Calculated properties

Task: estimate the DD-r²SCANH with spin-orbit coupling result for spinel HgIn2S4 (geometry: r2SCAN).
Answer: theoretical minimum direct band gap 1.88 eV
In experiments on it, the smallest direct gap is 1.75 eV (optical reflection).

Task: estimate the HSE06+D3 result for In2 Te3 in Imm2.
Answer: length of lattice vector a 4.310 Å, lattice parameter b 12.971 Å and c-axis lattice parameter 6.070 Å

Q: What does rev-vdW-DF2 give for Co1 Fe2 O4 in Imma?
A: The formation energy is -1.29 eV atom⁻¹.
In the lab, Co1 Fe2 O4 (cubic, Fd-3m) shows a formation enthalpy of -1088.7 kJ/mol (298 K).

Task: estimate the LDA result for CaSnSiO5 in C2/c.
Answer: theoretical minimum direct band gap 3.71 eV

Q: What does BLYP give for skutterudite RhSb3?
A: The formation energy is -0.29 eV atom⁻¹.
Experimentally, RhSb3 (Im-3) has a formation enthalpy of -140 kJ/mol (give or take 0.022, by direct synthesis calorimetry).

Task: estimate the HSE06 with spin-orbit coupling result for RbAuCl4 in C2/c (on the r2SCAN+rVV10 structure).
Answer: theoretical minimum direct band gap 3.15 eV

Task: estimate the r2SCAN result for hexagonal close-packed Zn.
Answer: P-wave velocity 4.29 km/s, transverse sound velocity 2.42 km/s and θD 321 K
In the lab, Zn (P63/mmc) shows a longitudinal speed of sound of 4.21 km/s (polycrystal, 295 K), a transverse speed of sound of 2.41 km/s (293 K, isotropic solid) and a Debye temperature of 327 K (hcp).

Q: What does vdW-DF-cx give for α-TiPt?
A: The length of lattice vector a is 4.583 Å, the lattice parameter b is 2.745 Å and the c-axis lattice parameter is 4.827 Å.
Experiment gives it a = 4.55 Å (powder, X-ray diffraction, on the paper's own axes).